We ran DFT (r2SCAN) on ZnGa6Al [Amm2] and found that its V/N is 18 Å³/atom.
When Rb3SbO4 [I-42m, #121] is calculated with r²SCAN+rVV10, the V/N is 24 Å³/atom.
When LiPuSnCl6 [P-31c, #163] is calculated with r²SCAN+rVV10, the V/N is 27 Å³/atom.
We ran DFT (r2SCAN) on BaSrPt4Sn2 [P-6m2, #187] and found that its V/N is 25 Å³/atom.
When AuTeCl8 [P-1, #2] is calculated with r²SCAN+rVV10, the V/N is 28 Å³/atom.
When ScZr3Zn8 [R3m] is calculated with DFT (r2SCAN), the V/N is 17 Å³/atom.
When Y2Mg2Cu [Ibam] is calculated with DFT (r2SCAN), the V/N is 24 Å³/atom.
When MnCu6Sn [Amm2, #38] is calculated with DFT (r2SCAN), the V/N is 13 Å³/atom.
We ran DFT (r2SCAN) on NASICON-type NaSn2(PO4)3 [R-3, #148] and found that its V/N is 13 Å³/atom.
When Hg3PuSe2Cl6 [C2/m, #12] is calculated with r²SCAN+rVV10, the V/N is 28 Å³/atom.
We ran DFT (r2SCAN) on Zn2Ga6Sn [C2/m] and found that its V/N is 19 Å³/atom.
We ran DFT (r2SCAN) on Nd2Zn17 [R-3m] and found that its V/N is 16 Å³/atom. Measurements on Nd2Zn17 (R-3m) find a volume of 16.47 Å³/atom (diffraction).
We ran DFT (r2SCAN) on Sc2NS [R-3m, #166] and found that its V/N is 14 Å³/atom.
We ran DFT (r2SCAN) on Sc2WMoC3 [Cm, #8] and found that its V/N is 13 Å³/atom.
When MnPS [Pmn21, #31] is calculated with DFT (r2SCAN), the V/N is 17 Å³/atom.
We ran r²SCAN+rVV10 on C2H6P2S6 [P21/c, #14] and found that its V/N is 16 Å³/atom.